compound & space group & case & functional & remark & result & experiment \\
\hline
SbNi8CuSn2 & P3m1 & - & r2SCAN & - & volume 13 Å³/atom & - \\
Ga3Ag2CuY3 & P-62m & - & PET-MAD-S 1.6 (machine-learned potential) & - & shear modulus (Hill average) 36.16 GPa; Young's modulus (Hill average) 94.23 GPa; elastic constant C11 113.0 GPa; elastic constant C12 50.91 GPa; elastic constant C13 67.69 GPa; elastic constant C33 123.1 GPa & - \\
Y6As2Sb3Bi & C2/m & under biaxial strain of -1.5% in the (001) plane & OFR2 & - & density of states within about 0.4 eV of the Fermi level 0.137 states/eV per atom & - \\
Al4Mn4WCr3Mo4 & P-43m & - & r2SCAN & doubtful & magnetic moment 1.1 μB/atom & - \\
Ga4AlBAs6 & P3m1 & +1% biaxial strain in the (11-20) plane & PBEsol & - & volume 22 Å³/atom & - \\
Al5ZnIr6 & Cmmm & - & MS-B86bl & - & density of states within about 0.4 eV of the Fermi level 0.129 states/eV per atom & - \\
Cd6PbSnSe6Te2 & Pm & - & r2SCAN & doubtful: it includes the strain energy of another functional's geometry & formation energy -0.5 eV/atom & - \\
Au2MnGeSe4 & I-42m & - & PBEsol & - & formation energy -0.1 eV/atom & - \\
Mo4WSc & C2/m & - & PET-OMat-S (machine-learned potential) & - & formation energy 0.0 eV/atom & - \\
Au & I4/mmm & - & EAM (force field) & - & volume 17 Å³/atom & Au (Fm-3m): volume = 16.96 Å³/atom (diffraction) \\
GaNiZr4N2 & P-6m2 & under biaxial strain of -0.75% in the (0001) plane & PBEsol & - & density of states within about 0.2 eV of the Fermi level 0.670 states/eV per atom; energy relative to the unstrained cell 1.425 meV/atom; mean in-plane stress, positive in tension -2.161 GPa & - \\
PtMn3 & Pm-3m & up-up-down spin configuration & LDA & doubtful: it includes the strain energy of another functional's geometry & energy relative to the parallel start -75.67 meV per Mn atom & - \\